First-principles data

Crystal	Space group	Case	observed	Method	Remark	Result
Al2InN7Sc4	R3m	uniaxial strain ε = +0.75% along [1-100]	-	PET-OMat-S (machine-learned potential)	-	strain energy 0.602 meV atom⁻¹; uniaxial stress (+ tensile, − compressive) 2.300 GPa
S3Se5W4	Cm	-	-	PBE+D3(BJ)	-	lattice parameter a 25.71 angstrom; cell parameter along the b axis 3.230 angstrom; unit-cell edge length c 5.589 angstrom; ρ_calc 8.975 g/cc; average nearest-neighbor distance 2.458 angstrom; lattice parameter β (conventional cell) 102.2 °
CdSSeZn	Pmm2	-	-	DFT-r2SCAN	-	lowest zone-center optical phonon frequency (negative if imaginary) 61.99 cm⁻¹
BaHfO6SrZr	Pmmm	-	-	DFT-PBE	-	electron effective mass m* 0.47 m_0
TiSSe	P3m1	-	-	optB88-vdW	without LO-TO splitting	top zone-centre optical mode 350 cm⁻¹
SnTe4Zr	P-4m2	-	-	DFT-PBE	-	average volume per atom 32.2 Å³ per atom
B2 nickel monoaluminide	Pm-3m	-1% (110) biaxial strain	unstrained NiAl (Pm-3m): volume 11.96 Å³/atom (diffraction)	PET-MAD-S 1.6 (machine-learned potential)	-	average volume per atom 11.6 Å³ per atom
AlAs5In6Sb2	Cm	-	-	DFT-PBE	-	average volume per atom 30.8 Å³ per atom
In3Al3AsSb5	Pmm2	-	-	DFT (LDA)	doubtful: it includes the strain energy of another functional's geometry	E_f -0.16 eV per atom
W4Hf3Si5	Cm	+0.75% biaxial strain in the (001) plane	-	DFT-PBE	-	near-Fermi-level density of states (DOS, window half-width ≈ 0.4 eV) 0.509 states/eV per atom; strain energy 1.591 meV atom⁻¹; average in-plane stress (tensile positive) 1.953 GPa
MnCoNi6	P4/mmm	-	-	DFT-PBE	-	near-Fermi-level density of states (DOS, window half-width ≈ 0.2 eV) 1.145 states/eV per atom; spin polarization near EF -63.69 %; largest on-site spin moment 3.297 Bohr magnetons
zinc-blende CdTe	F-43m	-	volume 34.01 Å³/atom (diffraction)	MACE-MPA-0+D3(BJ) (machine-learned potential)	-	average volume per atom 35.1 Å³ per atom
Hg3STe2	I-4m2	-	-	Stillinger-Weber (force field)	-	lowest zone-center optical phonon frequency (negative if imaginary) 46.04 cm⁻¹
Ga3Li	Pm-3m	-	-	PET-OMAD-S (machine-learned potential)	-	lowest zone-center optical phonon frequency (negative if imaginary) 90.74 cm⁻¹
Ta6NiZn	Pm-3	-	-	PET-OMat-S (machine-learned potential)	-	incompressibility 179 GPa
Cd3S4Zn	P-43m	-	-	PBE+D3	-	average volume per atom 23.7 Å³ per atom
FeO6Zn5	Cm	-	-	DFT-PBE	-	net spin moment 0.35 Bohr magnetons per atom
Au3KS2	C2/m	-	-	PET-MAD-S 1.6 (machine-learned potential)	-	E_f -0.40 eV per atom
AsBi7Te4	P3m1	-	-	revPBE+D3(BJ)	doubtful: it includes the strain energy of another functional's geometry	E_f -0.08 eV per atom
MnSe (manganese selenide)	P6_3/mmc	-	-	DFT-r2SCAN	-	incompressibility 67 GPa
N5NbTi4	R-3m	uniaxial strain ε = +1.6% along [0001]	-	DFT-r2SCAN	-	near-Fermi-level density of states (DOS, window half-width ≈ 0.2 eV) 0.420 states/eV per atom; strain energy 2.735 meV atom⁻¹; uniaxial stress (+ tensile, − compressive) 6.031 GPa
HgSe2Te2Zn3	Pmm2	uniaxial ε_[100] = +1.5%, ε⊥ = 0	-	PBEsol+D3(BJ)	-	electron effective mass m* 0.04 m_0
SSeSn2	Pmn2_1	+1% (010) biaxial strain	-	HSEsol	-	calculated Eg 1.14 eV
Ge2N4Si	R3m	-	-	DFT-PBE	-	average volume per atom 9.7 Å³ per atom